DFT results

Crystal	Symmetry	measured	Method	Bulk modulus [GPa]
RbLi₆B₂O₆F	Pnma	-	DFT-r2SCAN	55
ReRbO₄	I4₁/a	bulk modulus 19.5 GPa (synchrotron powder XRD in a diamond-anvil cell)	DFT-r2SCAN	22
Ti₂₁N₂₃	P4/mmm	-	DFT-PBEsol	275
NbNa₂AsO₆	Ima2	-	DFT-r2SCAN	127
Sn₄NiLiNa₃O₁₂	P2/m	-	DFT-r2SCAN	71
Li₃SbO₄	P2/c	-	DFT-r2SCAN	97
Sc₂GeSe₄	Fd3̄m	-	r2SCAN+rVV10	57
ordered NiGe₀.₅Si₁.₅	P4/nmm	-	DFT-r2SCAN	149
ordered As₄Se₀.₅S₂.₅	P1	-	r2SCAN+rVV10	11
Al₃BN₄	I4̄2m	-	DFT-r2SCAN	241
Bi₅Pt₂La₅	P3̄m1	-	r2SCAN+D4	67
ZnTlLiO₃	C222₁	-	r2SCAN+rVV10	83
Ti3CrC4	P63/mmc	-	DFT-PBEsol	291
α-Zr	P6₃/mmc	bulk modulus 94.9 GPa (hcp)	DFT-r2SCAN	95
Sc3SeS2	Immm	-	DFT-r2SCAN	99
CsCl-type AlOs	-	-	DFT-r2SCAN	256
rhodonite (MnSiO₃)	-	MnSiO3 (clinopyroxene P21/c): bulk modulus 102 GPa	r2SCAN+U	102
TiO₂-II	-	bulk modulus 206 GPa (quasi-hydrostatic compression in a laser-heated diamond anvil cell)	r2SCAN+U+rVV10	235
ordered Sc₀.₁₂₅Ga₀.₈₇₅N	Cm	-	DFT-r2SCAN	187
Ga4Se3S	P63mc	-	r2SCAN+rVV10	33
LiMnO2	I41/a	-	r2SCAN+U	116
BaCN2	Pa-3	BaCN2 (tetragonal, I4/mcm): bulk modulus 69 GPa (powder, 300 K, high-pressure synchrotron X-ray diffraction in diamond anvil cell)	r2SCAN+rVV10	52
Ta2RuAu	P4/nmm	-	DFT-PBEsol	227
UBi₂O₆	P3̄m1	-	DFT-r2SCAN	161
ordered WSe₀.₅S₁.₅	Pnma	-	DFT-r2SCAN	41
Bi₂AgTe₄	R3̄m	-	r2SCAN+rVV10	41
Pt11Ge6	P-4m2	-	DFT-PBEsol	183
Sn₉CsSe₁₂S₆	P3̄m1	-	r2SCAN+rVV10	16
HfSc₆Se₈	P4₃32	-	DFT-r2SCAN	82
Pd6Ge5Sb	P21/m	-	DFT-r2SCAN	128
Y₄SrSi₃O₁₃	P6̄	-	DFT-r2SCAN	142
Bi₁₃Tm₃O₂₄	P1	-	DFT-r2SCAN	70